Within HSE06+BSE, Zr3SrBaO8 (Cm, #8) is found to have a binding energy of the first direct exciton of 1.002 eV, an energy of the lowest optically active exciton of 4.790 eV and a n(589 nm) with excitonic effects of 2.045. Mo3WS2Se6 (P3m1, #156) was studied in MACE-MPA-0 (machine-learned potential) (remark: doubtful: it includes the strain energy of another functional's geometry), where its ΔH_f equals -0.67 eV atom⁻¹. Within LDA+U, CuK2C2O6 (Fdd2, #43) is found to have a maximum site-projected spin moment of 0.614 μB. Within SevenNet-l3i5 (machine-learned potential), CaAgCl4 (I4/mcm) is found to have a C44 of 8.95 GPa, a Voigt-Reuss-Hill Poisson ratio ν_VRH of 0.363, a longitudinal sound speed in the polycrystalline material of 3.918 km/s, a transverse sound velocity v_t of the polycrystalline aggregate of 1.817 km/s and a Debye temperature from elastic constants of 208.2 K. scheelite-type lutetium orthovanadate (I41/a, #88) (biaxial ε_∥ = -3.6%, (110) plane) was studied in mTASK, where its theoretical bandgap equals 3.25 eV. Measurements on unstrained LuVO4 (I41/amd) find a band gap of 3.87 eV (luminescence excitation spectra). Within SCAN, PtFe3 (Cmmm, #65) (with the lattice vectors of Fe3Ni) is found to have a net spin moment of 1.97 μ_B/atom. Experiment gives unstrained PtFe3 (Cu3Au type, Pm-3m) a saturation moment per atom of 2.24 μB (0 K, ordered state). ZrY2C3 (P-3m1, #164) was studied in MACE-MPA-0 (machine-learned potential), where its Hill-averaged shear modulus G_H equals 79.66 GPa, its VRH Young's modulus equals 200.2 GPa, its C11 equals 244.2 GPa, its C12 equals 87.58 GPa, its C13 equals 81.56 GPa and its C33 equals 244.9 GPa. Within DFT-PBEsol, Sc4PdNi3 (R-3m) (-1% biaxial strain in the (0001) plane) is found to have a theoretical bandgap of 0.00 eV. Ga5Al2P4Sb3 (R3m) (-2.4% biaxial strain in the (10-10) plane) was studied in DFT-r2SCAN, where its theoretical bandgap equals 0.00 eV. Within DFT-HSE06, AuZrMg (P4/nmm, #129) is found to have a compression modulus of 74 GPa. Within PET-MAD-S 1.6+D3(BJ) (machine-learned potential), CsCdInCl6 (P312) is found to have a Hill-averaged shear modulus G_H of 6.79 GPa, a VRH Young's modulus of 18.18 GPa, a C11 of 34.00 GPa, a C12 of 17.75 GPa, a C13 of 13.94 GPa and a C33 of 19.79 GPa. Within PET-MAD-S 1.6 (machine-learned potential), Mg3Au4Al (I4/mmm) (remark: without LO-TO splitting) is found to have a top zone-centre optical mode of 288 cm-1. VPSe (Immm) was studied in DFT-HSE06, where its maximum site-projected spin moment equals 1.181 μB. Hf4MoWPb2 (P4/mmm) (+2% biaxial strain in the (100) plane) was studied in WC, where its density of states within about 0.2 eV of the Fermi energy equals 0.524 states/eV per atom. Al2In3P4As (R3m, #160) was studied in SOGGA11, where its harmonic mean of the directional hole effective masses equals 0.197 m0. Within DFT-PBEsol, NaLa2TaO6 (P21/c) (+2.4% biaxial strain in the (100) plane) is found to have an atomic volume of 14.1 Å³/atom. Al3Fe5 (Cmmm, #65) (+0.75% uniaxial deformation along [001]) was studied in PBEsol+DMFT, where its largest screened d-shell local moment in the paramagnetic phase equals 2.075 μB and its max. d-shell μ_inst equals 2.448 μB. Within DFT-PBEsol, RbFeCl3 (Pm-3m) is found to have a density of states within about 0.4 eV of the Fermi energy of 0.834 states/eV per atom, a Hill-averaged shear modulus G_H of 21.66 GPa, a VRH Young's modulus of 55.45 GPa, a maximum site-projected spin moment of 3.298 μB, a Voigt-Reuss-Hill Poisson ratio ν_VRH of 0.280 and a longitudinal sound speed in the polycrystalline material of 4.437 km/s. In the lab, RbFeCl3 (P63/mmc) shows an ordered moment of 2 μB (for Fe, 1.6 K, neutron powder diffraction). Zn3Mg3S4Se2 (P3m1, #156) (+2% uniaxial deformation along [1-100]) was studied in DFT-HSE06, where its theoretical direct band gap equals 2.989 eV, its harmonic mean of the directional hole effective masses equals 0.505 m0, its E(ε) − E(0) equals 1.818 meV/atom and its uniaxial stress (tension positive) equals 1.378 GPa. Within MACE-MPA-0 (machine-learned potential), NbTiLu2O7 (Cm, #8) is found to have a ΔH_f of -3.34 eV atom⁻¹. Within DFT-PBEsol, HfN (F-43m) (remark: doubtful) is found to have an avg. Fermi velocity v_F of 7.501 10⁵ m/s. CrIBr2 (C2) (spins alternating (100) planes) was studied in HSE12, where its net spin moment equals 0.00 μ_B/atom. Within WC, WNiSb2 (P63/mmc, #194) is found to have a theoretical bandgap of 0.00 eV. Within DFT-r2SCAN, Cu2ZnSiS4 (copper zinc silicon sulfide) (Ama2, #40) is found to have an electron band mass of 0.24 m0.